Task: estimate the PBE result for a NbWC2(110) slab in No. 123 (6.6 Å thick film).
Answer: density of states within about 0.2 eV of the Fermi level 0.582 states/eV per atom

Task: estimate the PET-OMAD-S (machine-learned potential) result for WIrO4 in No. 65 (remark: without LO-TO splitting).
Answer: highest zone-center phonon frequency 747 cm⁻¹

Q: What does r2SCAN give for a HfW(100) slab in No. 65 (11.7 Å thick film)?
A: The work function is 3.75 eV.

Q: What does PBEsol give for the (010) surface of TiVO4 in Cmmm (6.5 Å film)?
A: The surface energy is 0.34 J/m².

Q: What does r2SCAN+D3(BJ) give for a two-dimensional (2D) nanosheet of zinc thioindate (ZnIn2S4) (remark: doubtful)?
A: The work function is 6.70 eV.

Q: What does PBE give for Ge9Si11P in No. 1 (far configuration)?
A: The calculated gap between filled and empty levels is 0.000 eV.

Q: What does MACE-MPA-0 (machine-learned potential) give for MnP-type zirconium monotelluride in No. 62?
A: The volume is 24.5 Å³ per atom.
Measurements on ZrTe (Pnma) find a volume of 24.20 Å³/atom (293 K, diffraction).

Task: estimate the PET-OMat-S (machine-learned potential) result for Al substituting for Ni in KNi2Se2 in I4/mmm (1 in 10).
Answer: substitution energy -1.05 eV

Q: What does SevenNet-l3i5 (machine-learned potential) give for CoAl4 in No. 166?
A: The lowest optical phonon at the zone centre (negative if imaginary) is 59.24 cm⁻¹.

Q: What does PBEsol give for a P_C center in TaNbCN in No. 156 (25% P-doped)?
A: The density of states within about 0.4 eV of the Fermi level is 0.388 states/eV per atom.

Task: estimate the PBEsol result for the (100) surface of Rh3Te2 in Cmcm (3.7 Å film).
Answer: work function 4.56 eV

Task: estimate the LDA result for Ag2CS3 in No. 36 (remark: doubtful: the gap is so narrow that the bands may be inverted).
Answer: mean electron effective mass 0.69 electron masses

Q: What does PBEsol give for RbYCdAs2 in No. 36?
A: The formation energy is -0.69 eV per atom.

Task: estimate the PET-OMAD-S (machine-learned potential) result for a V_Sb[0] center (next to 3 Al and 1 B) in AlBSb2 in No. 160 (28-atom supercell, referenced to the pure elements).
Answer: formation energy 0.91 eV

Task: estimate the PBEsol result for a NdCo2Ge2(101) slab in No. 139 (7.3 Å thick film) (remark: not the ground state).
Answer: density of states within about 0.2 eV of the Fermi level 1.800 states/eV per atom, spin polarisation near the Fermi level 48.13 % and largest spin moment on one atom 3.143 μB

Q: What does PET-OMat-S (machine-learned potential) give for Ca2PtZn in No. 38?
A: The formation energy is -0.66 eV per atom.

Task: estimate the LDA result for Cu substituting for Co in CoAl6 in I4/mmm (1 in 5) (remark: doubtful: it includes the strain energy of another functional's geometry).
Answer: substitution energy 1.02 eV

Task: estimate the PBEsol result for a V_Se[0] center in strontium monoselenide (SrSe) in No. 139 (32-atom supercell at +3% (001) epitaxial strain).
Answer: mean outward shift of the defect site's first shell of neighbours 0.008 Å and largest shift of a host atom 0.034 Å

Q: What does PBE give for an ordered Ta0.5Nb0.5C(10-10) slab in No. 164 (10.8 Å thick film)?
A: The density of states within about 0.2 eV of the Fermi level is 0.438 states/eV per atom.

Q: What does PBE give for a PbSnSTe(11-20) slab in No. 160 (8.8 Å thick film)?
A: The mean distance to the nearest neighbour is 2.768 Å, the distance between the film's outermost nuclei is 6.879 Å and the shortest distance between two atoms is 2.633 Å.

Task: estimate the r2SCAN result for an In_Mg center (site 2 of 2) in Mg2SnGeO6 in No. 146 (1 in every 8 substituted).
Answer: calculated widest gap near the Fermi level 3.317 eV and calculated gap between filled and empty levels 0.000 eV

Q: What does PBEsol give for BaSr2Hg3 in No. 164?
A: The resistivity times mean free path, ρλ (along c) is 16.17 10⁻¹⁶ Ω m² and the energy of mixing from SrHg and BaHg in the Pm-3m structure is 4.834 meV/atom.

Task: estimate the r2SCAN+D4 result for a neutral N vacancy in InN in F-43m (32-atom cell, N-rich) (remark: doubtful: it includes the strain energy of another functional's geometry).
Answer: formation energy 1.88 eV

Q: What does PBE give for Ti3IrSi4 in No. 6 (remark: doubtful: the average over energy may be far from the value at the Fermi level itself, and can even change the other way)?
A: The density of states within about 0.4 eV of the Fermi level is 0.558 states/eV per atom.

Task: estimate the PBEsol result for an Ag2CuSn(010) slab in No. 11 (9.1 Å thick film).
Answer: density of states within about 0.2 eV of the Fermi level 0.260 states/eV per atom

Task: estimate the HSE06@PBE result for an O_i[0] center in Al2AsPO8 in No. 82 (24-atom host supercell).
Answer: calculated widest gap near the Fermi level 5.414 eV and calculated gap between filled and empty levels 5.414 eV

Task: estimate the r2SCAN+rVV10 result for Sb substituting for W in WMoS2Se2 in P-6m2 (1 in 4).
Answer: substitution energy 4.89 eV

Q: What does PBE give for a neutral Ru-on-Ta antisite in Ti2TaNbRu4 in P4/mmm (32-atom cell, from the pure elements)?
A: The formation energy is 0.94 eV.

Task: estimate the PBE+D3 result for a P_Al[0] center (site 1 of 5) in In2Al5PAs6 in No. 1 (28-atom host supercell).
Answer: calculated widest gap near the Fermi level 0.249 eV and calculated gap between filled and empty levels 0.224 eV

Task: estimate the CHGNet 0.3.0 (machine-learned potential) result for a PbSnTe2(11-20) slab in No. 166 (6.8 Å thick film).
Answer: surface energy 0.17 J/m²

Q: What does r2SCAN give for a MgBe2As2(11-20) slab in No. 164 (7.5 Å thick film)?
A: The ionization potential is 5.03 eV.

Task: estimate the r2SCAN result for an ordered K0.5Na0.5I(11-20) slab in No. 166 (7.1 Å thick film).
Answer: electron affinity 1.56 eV